When the (11-20) surface plane of Pb3CdS2Se2 [R-3m, No. 166] (slab thickness = 6.2 Å) is calculated with DFT-r2SCAN, the ionization energy is 4.96 eV.

When Zn6S5Te [R3, No. 146] is calculated with DFT-HSE06, the computed widest band gap in the vicinity of the Fermi level is 2.766 eV and the computed E_LUMO − E_HOMO is 2.766 eV.

When the yttrium ruthenium zinc carbide YRu2Zn2C [P4/mmm, No. 123] is calculated with DFT-PBEsol, the formation energy is -0.29 eV/atom.

When the (010) surface of Pb4SSeTe2 [Cm] (8.8 Å film) is calculated with DFT-HSE06, the computed band-gap energy is 1.39 eV.

We ran DFT-r2SCAN on the titanium vanadium oxide Ti3VO8 [Immm, No. 71] and found that its DOS near E_F (about ±0.4 eV) is 0.183 states/eV per atom, its spin polarization around the Fermi energy is 90.32 % and its highest spin moment of any atom is 0.938 Bohr magnetons.

When the cadmium zirconium titanium oxide Cd4ZrTiO8 [P2221, No. 17] is calculated with vdW-DF-cx (remark: doubtful: it includes the strain energy of another functional's geometry), the formation energy is -2.26 eV/atom.

We ran DFT-r2SCAN on the titanium aluminum nitride TiAl3N4 [I4/mmm, No. 139] and found that its average volume per atom is 8.7 Å³ per atom.

We ran PET-MAD-S 1.6 (machine-learned potential) on P at the S position (PS) in tin monosulfide [P21/m, No. 11] (substituted fraction x = 1/16) (remark: doubtful: it includes the strain energy of another functional's geometry) and found that its ΔE_sub is 1.44 eV.

When the (010) surface of MgRhSi2 [Cmcm] (8.9 Å film) is calculated with v2-sregTM, the workfunction is 3.61 eV.

We ran DFT-PBEsol on a two-dimensional structure of hafnium tin sulfide HfSnS4 [P21/m, No. 11] (2-layer slab) and found that its ionization energy is 6.50 eV.

When the hafnium zirconium titanium nitride HfZrTi2N4 [P4mm, No. 99] is calculated with AM05, the DOS near E_F (about ±0.4 eV) is 0.395 states/eV per atom.

We ran DFT-PBEsol on HfSc2MnRu2 intermetallic [I4/mmm, No. 139] and found that its DOS near E_F (about ±0.4 eV) is 0.764 states/eV per atom, its spin polarization around the Fermi energy is -45.72 %, its highest spin moment of any atom is 2.280 Bohr magnetons and its E_mix (ref. Sc3MnRu2 and Hf3MnRu2, both P4/mmm) is 0.698 meV per atom.

When a sheet of WSTe [Imm2] (1 layer) is calculated with r²SCAN+D3(BJ), the ionization energy is 5.11 eV.

As measured, GeO2 (P3121) has a volume of 13.53 Å³/atom (diffraction). We ran DFT-HSE06 on α-quartz GeO2 [P3121] and found that its average volume per atom is 14.1 Å³ per atom.

When Pd at the Pt position (PdPt) (site 1 of 3) in Yb3Pt4 intermetallic [R-3, No. 148] (substituted fraction x = 1/16) is calculated with DFT-r2SCAN, the ΔE_sub is 0.44 eV.

We ran DFT-PBEsol on the (110) surface of TiPdNiAl [F-43m] (12.8 Å film) and found that its computed band-gap energy is 0.00 eV.

When the (110) surface plane of cesium hexachlororuthenate(IV) [Fm-3m, No. 225] (slab thickness = 10.7 Å) is calculated with DFT-HSE06, the computed band-gap energy is 1.49 eV.

When the potassium sodium oxide K3NaO2 [P-3m1, No. 164] is calculated with DFT-HSE06, the average volume per atom is 27.5 Å³ per atom.

When the (100) surface plane of strontium iridium arsenide SrIr2As2 [I4/mmm, No. 139] (slab thickness = 8.1 Å) is calculated with DFT-r2SCAN, the workfunction is 3.84 eV.

We ran DFT-r2SCAN on the neutral Ag vacancy (VAg) (site 2 of 3) in PdAu4Ag5 intermetallic [P4/mmm, No. 123] (40-atom supercell) and found that its average outward displacement of the defect's nearest neighbors is -0.041 Å and its maximum host-atom displacement is 0.079 Å.

We ran DFT-PBEsol on the (010) surface plane of Ta6W5Mo intermetallic [Immm, No. 71] (slab thickness = 20.4 Å) and found that its DOS near E_F (about ±0.2 eV) is 0.753 states/eV per atom.

When Mg2Rh intermetallic [P-62m, No. 189] is calculated with DFT-HSE06, the computed band-gap energy is 0.00 eV.

When TlSeO2F [P21/m, No. 11] is calculated with DFT-HSE06, the average volume per atom is 21.5 Å³ per atom.

When MgCu2Se2 [R-3m] is calculated with HSEsol, the computed direct gap E_g,dir is 1.271 eV and the direction-averaged hole mass m_h (harmonic mean) is 0.475 mₑ.

When the (110) surface plane of francium nickel chloride Fr2NiCl6 [Fm-3m, No. 225] (slab thickness = 14.5 Å) is calculated with r²SCAN+rVV10, the computed direct gap E_g,dir is 0.811 eV.

We ran r²SCAN+D4 on Ca2LaSbO6 [P21/c] and found that its computed direct gap E_g,dir is 4.698 eV.

When the (110) surface plane of TiW2Mn intermetallic [F-43m, No. 216] (slab thickness = 10.8 Å) is calculated with rMS-RPBEl, the workfunction is 4.58 eV.

We ran PET-MAD-S 1.6+D3(BJ) (machine-learned potential) on the scandium indium gallium nitride ScIn2Ga2N5 [Cm, No. 8] and found that its bulk elastic modulus is 157 GPa.

We ran r²SCAN-L on neutral antisite Cd on the Te sublattice (CdTe) (next to 4 Cd) in Cd5HgSe4Te2 [Cm, No. 8] (supercell size: 36 atoms, reference: pure elements) (remark: doubtful: it includes the strain energy of another functional's geometry) and found that its defect formation energy is 2.66 eV.

We ran MACE-MPA-0 (machine-learned potential) on the (11-20) surface plane of yttrium vanadium nitride YVN2 [P63/mmc, No. 194] (slab thickness = 4.6 Å) and found that its E_surf is 1.41 J/m².

When the neutral Ru vacancy (VRu) (site 1 of 2) in Ti6Ru7Al16 intermetallic [Fm-3m, No. 225] (supercell size: 29 atoms, reference: pure elements) is calculated with DFT-PBEsol, the defect formation energy is 1.40 eV.

We ran DFT-HSE06 on the (110) surface plane of Zr2NbAu intermetallic [P4/mmm, No. 123] (slab thickness = 7.3 Å) and found that its workfunction is 4.05 eV.